First-principles data

When tetragonal MgBeSiS$_4$ (I$\bar{4}$, #82) is calculated with HSE06, the theoretical lowest direct bandgap is 4.31 eV.

When monoclinic Pb$_2$S$_5$ (C2, #5) is calculated with HSE06, the theoretical lowest direct bandgap is 1.85 eV.

In experiments on V2O5 (Pmmn), the smallest direct gap is 2.3 eV (powder, diffuse reflectance). When tetragonal V$_2$O$_5$ (P4/nmm, #129) is calculated with HSE06, the theoretical lowest direct bandgap is 2.20 eV.

We ran r2SCAN on Li4Al8Nb3VN16 (P21) and found that its theoretical lowest direct bandgap is 2.65 eV.

We ran HSE06 on BaB3N3F2 (P-1) and found that its theoretical lowest direct bandgap is 5.91 eV and its bandgap calculated with spin–orbit coupling (SOC) is 5.72 eV.

As measured, Si (diamond, Fd-3m) has a smallest direct gap of 3.4 eV (approximate). We ran HSE06 on 4H-Si (P6$_3$/mmc, #194) and found that its theoretical lowest direct bandgap is 1.94 eV.

When TlInSe2 (TlSe type, I4/mcm) is measured, the smallest direct gap is 1.36 eV (single crystal, forbidden direct transition, extrapolated to zero pressure, optical absorption). We ran HSE06 on rhombohedral TlInSe$_2$ (R$\bar{3}$m, #166) and found that its theoretical lowest direct bandgap is 1.07 eV.

Experiment gives Be3Al2Si6O18 (P6/mcc) a band gap of 8.9 eV (single crystal, 300 K, estimate from VUV reflection and luminescence excitation spectra). We ran HSE06 on beryl (Be$_3$Al$_2$Si$_6$O$_{18}$) and found that its theoretical lowest direct bandgap is 7.33 eV.

When monoclinic Na$_3$NbO$_4$ (P2/c, #13) is calculated with HSE06, the theoretical lowest direct bandgap is 5.65 eV.

We ran HSE06 on tetragonal Cs$_3$RbPb$_2$Si$_2$ (I$\bar{4}$c2, #120) and found that its theoretical lowest direct bandgap is 1.34 eV, its bandgap calculated with spin–orbit coupling (SOC) is 1.10 eV, its theoretical density is 4.56 g cm⁻³ and its energy relative to the most stable decomposition products is 32 meV per atom.

When SrCuSb (P63/mmc) is calculated with r2SCAN+rVV10, the theoretical lowest direct bandgap is 0.77 eV.

We ran HSE06 on orthorhombic Ti$_2$TaO$_2$N$_3$ (Cmcm, #63) and found that its theoretical lowest direct bandgap is 2.27 eV.

We ran rev-vdW-DF2 on monoclinic As$_2$Te$_2$Se (P2$_1$, #4) and found that its theoretical lowest direct bandgap is 0.50 eV.

When SrLaVO5 (P21/c) is calculated with HSE06, the theoretical lowest direct bandgap is 4.57 eV.

We ran r2SCAN on trigonal PbCu$_2$SiTe$_4$ (P3$_1$21, #152) and found that its theoretical lowest direct bandgap is 1.16 eV.

When TaNS (R-3m) is calculated with HSE06, the theoretical lowest direct bandgap is 1.56 eV, the bandgap calculated with spin–orbit coupling (SOC) is 1.46 eV, the theoretical density is 7.29 g cm⁻³ and the energy relative to the most stable decomposition products is -48 meV per atom.